{"formula": "rhombohedral Hf3NbN3 (hafnium niobium nitride)", "sg": "#160", "xc": "SevenNet-0 (machine-learned potential)", "remark": "without LO-TO splitting", "highest Γ-point phonon frequency [cm^-1]": 498}
{"formula": "triclinic SrAg2SiSSe3", "sg": "#1", "xc": "r²SCAN", "calculated lowest direct band-gap energy E_dir [eV]": 1.121}
{"formula": "rhombohedral Hg3ZnS3Te", "sg": "#160", "xc": "HSE06", "formation energy per atom [eV atom⁻¹]": -0.4}
{"formula": "BC8 Si", "case": "under biaxial strain of +0.5% in the (111) plane", "measured": "unstrained Si (Ia-3): volume = 18.26 Å³/atom (diffraction)", "xc": "LAK", "average volume per atom [Å³/atom]": 19}
{"formula": "rhombohedral CaHg2Zn2S5 (calcium mercury zinc sulfide)", "sg": "#160", "xc": "r²SCAN", "hole effective mass (harmonic mean over directions) [m_e]": 0.406}
{"formula": "SiC", "sg": "I212121", "case": "at 20 GPa", "measured": "SiC (R3m) at ambient pressure: volume = 10.33 Å³/atom (diffraction)", "xc": "LDA", "average volume per atom [Å³/atom]": 10}
{"formula": "orthorhombic Hg2Zn3S2Te3", "sg": "#44", "case": "+1% uniaxial strain parallel to [100]", "xc": "r²SCAN", "remark": "without LO-TO splitting", "highest Γ-point phonon frequency [cm^-1]": 268}
{"formula": "Y3Au2Ga", "sg": "P4/mmm", "xc": "HSE03", "DOS near EF (about ±0.2 eV) [states/eV per atom]": 0.440}